We ran GGA-PBEsol on KBiZr2O6 (P4/mmm) and found that its formation energy from the elements is -2.63 eV per atom.
When GeSe2 (P42/mnm) is calculated with GGA-PBE, the V/N is 24.4 Å^3/atom.
We ran GGA-PBE on PbTiO3 (Amm2) (-3% biaxial strain in the (100) plane) and found that its ΔE vs. the undeformed cell is 9.545 meV/atom and its avg. in-plane stress (+ = tension) is -4.307 GPa.
When trigonal PbSiC2 (P3m1, trigonal) is calculated with HSE06@PBE, the theoretical VBM–CBM gap is 1.53 eV.
When ZrSnO4 (C2) is calculated with DFT-LDA, the theoretical VBM–CBM gap is 2.55 eV.
We ran r²SCAN on MnB2 (P6/mmm) (remark: not the ground state; doubtful) and found that its elastic stiffness constant C44 is 88.38 GPa, its ν (Hill average) is 0.217, its longitudinal sound velocity vl (polycrystalline) is 7.568 km s⁻¹, its isotropic aggregate VS is 4.551 km s⁻¹ and its Debye temperature ΘD from the average sound velocity is 749.6 K. In the lab, it shows a Debye temperature of 630 K (calorimetric, low-temperature heat capacity).
We ran r²SCAN on monoclinic HfSi2N4 (Cc, monoclinic) (uniaxially strained by -3.6% along [100]) and found that its direction-averaged hole mass mh (harmonic mean) is 1.958 m0, its ΔE vs. the undeformed cell is 13.23 meV/atom and its uniaxial stress (tension positive) is -11.18 GPa.
We ran GFN1-xTB (tight binding) on In3P2As (P3m1) (+2% biaxial strain in the (0001) plane) and found that its ΔE vs. the undeformed cell is 7.400 meV/atom and its avg. in-plane stress (+ = tension) is 2.143 GPa.
When tetragonal NbNi9Ga2 (P4/mmm, tetragonal) is calculated with PET-OMat-S (machine-learned potential), the V/N is 11.7 Å^3/atom.
We ran r²SCAN on NaAsVO4 (R-3) and found that its magnetization M is 0.00 μB per atom.
When rhombohedral InGa2AlO6 (R3, rhombohedral) (uniaxially strained by +2% along [0001]) is calculated with GGA-PBE, the V/N is 10.5 Å^3/atom.
We ran r2SCAN0 on wurtzite GaP (P63mc) and found that its theoretical VBM–CBM gap is 3.04 eV. When GaP (P63mc) is measured, the band gap is 2.19 eV (nanostructure, film, 10 K, photoluminescence excitation).
We ran MACE-MPA-0 (machine-learned potential) on MgZn4O8 (F-43m) and found that its V/N is 12.3 Å^3/atom.
We ran DFT-LDA on CrTiCN (Cm) (-1.5% biaxial strain in the (001) plane) and found that its magnetization M is 0.00 μB per atom.
We ran PBE+D3(BJ) on gray selenium (Se) and found that its bulk modulus B0 is 28 GPa. In the lab, it shows a bulk modulus of 9.1 GPa (hexagonal, 298 K).
We ran GGA-PBEsol on rock-salt BaSe (Fm-3m) (+1.2% uniaxial strain along [111]) and found that its electron effective mass is 0.40 m0.